{"compound": "(100)-oriented tetragonal Cu₂SrSb₂ surface", "space_group": "P4/nmm, tetragonal", "system": "9.1-Å-thick slab", "method": "PBEsol+D3(BJ)", "electron work function [eV]": 4.06}
{"compound": "(010)-oriented orthorhombic W₃Ge₂Si₄ surface", "space_group": "Fmm2, orthorhombic", "system": "6.9-Å-thick slab", "method": "DFT-PBEsol", "electron work function [eV]": 4.40}
{"compound": "trigonal Ni₂Pd", "space_group": "P3̄m1, trigonal", "system": "V_Ni×, 27 atoms/cell", "method": "DFT-PBE", "average nearest-neighbor outward relaxation at the defect site [Å]": -0.017, "displacement d_max of the most displaced host atom [Å]": 0.056}
{"compound": "orthorhombic FeTaSc", "space_group": "Fmmm, orthorhombic", "method": "MACE-MPA-0 (machine-learned potential)", "E_f [eV/atom]": -0.07}
{"compound": "(112̄0)-oriented trigonal Cd₂SrSb₂ surface", "space_group": "P3̄m1, trigonal", "system": "9.6-Å-thick slab", "method": "DFT-PBE", "average nearest-neighbor distance [Å]": 2.974, "film thickness measured between the outermost atomic centers [Å]": 7.653, "minimum interatomic distance [Å]": 2.868}
{"compound": "orthorhombic Al₅CuO₈", "space_group": "Pmna, orthorhombic", "method": "DFT-PBEsol", "remark": "doubtful", "hole effective mass (harmonic mean over directions) [mₑ]": 3.224}
{"compound": "cubic CdSe", "space_group": "F4̄3m, cubic", "measured": "CdSe (F-43m): electron mass 0.119 m_e (film, doped, 10.5 nm, 4.2 K, cyclotron resonance)", "method": "DFT-PBEsol", "effective mass of electrons [mₑ]": 0.05}
{"compound": "tetragonal Ga₂S₂Te", "space_group": "I4₁md, tetragonal", "method": "DFT (r2SCAN)", "computed maximum bandgap in the neighbourhood of the Fermi energy [eV]": 2.485, "computed gap between the highest occupied and lowest unoccupied levels [eV]": 2.485}
{"compound": "demicheleite-(Cl) (BiSCl)", "space_group": "Pnma", "system": "neutral S interstitial, 24-atom cell, from the pure elements", "method": "MACE-MPA-0+D3(BJ) (machine-learned potential)", "remark": "doubtful: it relaxed to a cell whose proportions differ from the given one's by over 8%", "formation energy E_f [eV]": 1.13}
{"compound": "(010)-oriented monoclinic Al₃Ga₂InAs₆ surface", "space_group": "Cm, monoclinic", "system": "6.1-Å-thick slab", "method": "HSE06@PBE", "E_vac − E_CBM [eV]": 4.75}
{"compound": "cubic AlAgLi₂", "space_group": "F4̄3m, cubic", "method": "SCAN", "DOS within ~0.4 eV of EF [states/eV per atom]": 0.317}
{"compound": "(001)-oriented rock-salt PbSe surface", "system": "15.4-Å-thick slab", "measured": "PbSe (Fm-3m): electron affinity 4.2 eV", "method": "WC", "E_vac − E_CBM [eV]": 3.79}
{"compound": "triclinic SiO₂", "space_group": "P1, triclinic", "measured": "SiO2 (phase not stated): band gap 8.95 eV", "method": "DFT (r2SCAN)", "computed maximum bandgap in the neighbourhood of the Fermi energy [eV]": 6.389, "computed gap between the highest occupied and lowest unoccupied levels [eV]": 6.389}
{"compound": "ZnO", "system": "(100) film, about 11 Å thick", "method": "HSEsol", "ionisation energy [eV]": 6.74}
{"compound": "tetragonal ordered In₀.₅Ga₀.₂₅Al₀.₂₅P", "space_group": "I4̄, tetragonal", "measured": "In0.5Ga0.25Al0.25P (alloy, F-43m): band gap 2.25 eV (disordered alloy, at direct-indirect crossover composition)", "method": "r2SCAN+D3(BJ)", "computed maximum bandgap in the neighbourhood of the Fermi energy [eV]": 1.976, "computed gap between the highest occupied and lowest unoccupied levels [eV]": 1.976}
{"compound": "(100)-oriented tetragonal ZrO₂ surface", "space_group": "P4₂/nmc, tetragonal", "system": "3.6-Å-thick slab", "measured": "ZrO2 (tetragonal, P42/nmc): mean surface energy 0.9 J/m² (nanostructure, surface enthalpy, nanocrystalline samples, area from XRD crystallite size, oxide melt solution calorimetry)", "method": "DFT-PBEsol", "specific surface energy [J/m^2]": 0.94}
{"compound": "monoclinic MnSe", "space_group": "C2/m, monoclinic", "system": "Se_Mn×, 36-atom supercell at +2% (112̄0) epitaxial strain", "method": "hybrid DFT (HSE06)", "remark": "doubtful", "net μ_spin per cell [μ_B]": 3}
{"compound": "rhombohedral HgAc₄LiGe₂", "space_group": "R3̄m, rhombohedral", "system": "Al_Hg, 1 in every 4 substituted", "method": "DFT-PBEsol", "DOS within ~0.4 eV of EF [states/eV per atom]": 0.819}
{"compound": "(001)-oriented rock-salt AgCl surface", "system": "13.6-Å-thick slab", "measured": "bulk AgCl (Fm-3m): band gap 3.2 eV (indirect)", "method": "DFT (r2SCAN)", "computed electronic band gap [eV]": 1.48}
{"compound": "(110)-oriented half-Heusler CoTiSb surface", "space_group": "F4̄3m, cubic", "system": "10.4-Å-thick slab", "method": "DFT (r2SCAN)", "ionisation energy [eV]": 4.40}
{"compound": "(101̄0)-oriented NiAs-type PbPt surface", "system": "14.9-Å-thick slab", "method": "DFT-PBE", "electron work function [eV]": 4.05}
{"compound": "monoclinic Al₆GaAs₇", "space_group": "Cm, monoclinic", "system": "V_As× (site 3 of 7), 42 atoms/cell", "method": "DFT-PBE", "remark": "doubtful: the moment doesn't fit the electron count, so bands are partly filled on this k-mesh", "computed maximum bandgap in the neighbourhood of the Fermi energy [eV]": 0.429, "computed gap between the highest occupied and lowest unoccupied levels [eV]": 0.000}
{"compound": "(100)-oriented orthorhombic TiSiO₄ surface", "space_group": "Pmn2₁, orthorhombic", "system": "4.2-Å-thick slab", "method": "DFT-PBEsol", "computed electronic band gap [eV]": 0.57}
{"compound": "orthorhombic PtSi", "space_group": "Pnma", "measured": "volume 14.95 Å³/atom (diffraction)", "method": "DFT-PBEsol", "V/N [Å3/atom]": 14.9}